First-principles data

crystal, space group, system, functional, remark, result, measured
Li1 O3 Sb1, R-3, -, HSE06@PBE, -, calculated smallest direct gap 4.680 eV, -
InGaO3, R-3, "+1% uniaxial strain along [1-100], other dimensions held", DFT (PBEsol), -, mean distance to the nearest neighbour 1.994 Å; shortest distance from In to its first shell of neighbours 2.113 Å; longest distance from In to its first shell of neighbours 2.290 Å, -
Al1 As1 Bi1 Ga1, I2_12_12_1, +2% (001) biaxial strain, DFT (r2SCAN), -, lattice constant a 6.137 Å; lattice constant b 6.143 Å; lattice constant c 11.70 Å; density 5.729 g/cm³; mean distance to the nearest neighbour 2.559 Å; shortest distance from Al to its first shell of neighbours 2.492 Å, -
CuSnZn2O4, C2/m, +0.75% biaxial strain in the (001) plane, DFT (PBE), -, "density of states within about 0.2 eV of the Fermi level 0.209 states/eV per atom; energy relative to the unstrained cell 0.475 meV/atom; mean in-plane stress, positive in tension 0.960 GPa", -
Co1 Ni4 Si10, R-3m, -, DFT (PBE), -, formation energy -0.38 eV per atom, -
Hf1 O6 Pb2 Sn1, P4/mmm, under an applied pressure of 5 GPa, revTPSS, -, electron effective mass 0.26 electron masses, -
As2 Mg4 S1, P4/mmm, -, DFT (PBE), -, lattice constant a 5.421 Å; lattice constant c 5.290 Å; density 2.981 g/cm³; mean distance to the nearest neighbour 2.655 Å, -
Sc3GaN4, R-3m, -, DFT (PBEsol), -, formation energy -1.60 eV per atom, -
Ru3 Si2 Th1, P6/mmm, +3% (11-20) biaxial strain, DFT (PBEsol), -, "density of states within about 0.2 eV of the Fermi level 0.760 states/eV per atom; energy relative to the unstrained cell 31.11 meV/atom; mean in-plane stress, positive in tension 9.499 GPa", -
As2 Ge1 Zn1, P-4m2, -, DFT (PBE), -, calculated band gap 0.00 eV, As2 Ge1 Zn1 (I-42d): band gap = 1.15 eV
Li4 O8 Se1 Te1, Amm2, +1.5% (001) biaxial strain, SCAN, -, calculated smallest direct gap 3.078 eV, -
Co1 Ni1 Sn2, P-3m1, -, DFT (PBE), -, calculated band gap 0.00 eV, -
K1 Li1 S1, P6_3/mmc, -, DFT (PBEsol), -, lattice constant a 4.186 Å; density 1.943 g/cm³; mean distance to the nearest neighbour 2.700 Å, -
Ge2 Sc4 Se3 Te5, R3m, -, DFT (LDA), -, volume 25.4 Å³ per atom, -
Mo1 S1 Te1, R3m, "(0001) biaxial strain, ε_∥ = +3%, ε_⊥ = 0", GW (G0W0@PBE), -, calculated band gap 0.56 eV, -
Hf1 S4 Sn1, P-4m2, -, DFT (PBE), -, density of states within about 0.2 eV of the Fermi level 0.123 states/eV per atom, -
WSiO4, I-4m2, -, HSE06@PBE, -, calculated band gap 2.30 eV, -
Na1 Sb1, P4/mmm, -, revPBE, doubtful, density of states within about 0.2 eV of the Fermi level 0.388 states/eV per atom, -
Ge2 O6 Ti1 Zr1, I4mm, under an applied pressure of 15 GPa, DFT (PBEsol), -, volume 11.6 Å³ per atom, -
Mg7 Ta1, Fm-3m, -, MACE-MPA-0 (machine-learned potential), -, volume 21.0 Å³ per atom, -
O6 Pb2 Sn1 Ti1, Pmm2, -, GW (G0W0@PBE), -, calculated band gap 3.27 eV, -
Al, -, -, DFT (PBEsol), -, elastic constant C44 38.78 GPa, "C44 = 28 GPa (fcc, single crystal, 300 K, literature measurements)"
Se8 Sn3 Ti1, R-3m, fixed TiSn3S8 cell, DFT (r2SCAN), -, mean distance to the nearest neighbour 2.596 Å; mean distance from the Se site to its 3 nearest neighbours 2.632 Å, -
B20 MnSi, P213, "+1.6% uniaxial strain along [111], other dimensions held", DFT (LDA), -, magnetic moment 0.49 μB per atom, unstrained MnSi (P213): saturation moment per atom = 0.2 μB (below Curie temperature)